At the r2SCAN+rVV10 level, C6N6O3 (P21) shows a mean atomic volume of 12.5 Å³/atom.

At the PBEsol level, a sheet of HfSnSSe3 shows a ΔH_f of -0.82 eV per atom.

At the r2SCAN level, cubic PbTiO3 (Pm-3m) shows a directionally averaged hole effective mass (harmonic mean) of 0.452 mₑ and an optical transition energy (median) of 5.720 eV.

At the HLE17 level, Bi2PbO6 (P-31m, #162) shows a directionally averaged hole effective mass (harmonic mean) of 0.706 mₑ.

At the PET-MAD-S 1.6 (machine-learned potential) level, Zr8SiC3 (R-3m, #166) (at 4 GPa) shows a mean atomic volume of 18.3 Å³/atom.

According to r2SCAN, CaCoRuGe2 (I-4m2) has a DOS within ~0.2 eV of E_F of 0.548 states/eV per atom.

At the r2SCAN level, Nb2CoO6 (P42/mnm, #136) shows a highest spin moment of any atom of 2.633 μ_B.

At the r2SCAN+rVV10 level, La2CF2 (R-3m, #166) shows an effective mass of electrons of 0.57 mₑ.

According to r2SCAN, PdCs2S2 (Immm, #71) has a volumetric mass density of 4.925 g/cm3, an average distance from each atom to its closest neighbor of 2.856 angstrom, an a-axis length of 3.717 angstrom, a lattice parameter b of 7.566 angstrom, a c lattice constant of 10.46 angstrom and an average S-site bond length (2 nearest neighbors) of 2.402 angstrom.

Measurements on unstrained SnCdCu2Se4 (I-42m) find a volume of 24.26 Å³/atom (diffraction). According to SevenNet-l3i5 (machine-learned potential), stannite SnCdCu2Se4 (-2% uniaxial strain along [100]) has a mean atomic volume of 25.3 Å³/atom.

According to LDA, Sn8PtNi (C222, #21) has a DOS within ~0.2 eV of E_F of 0.367 states/eV per atom.

At the HSE06 level, BaSrO4 (C2/m) (at 12 GPa) shows a mean atomic volume of 13.7 Å³/atom.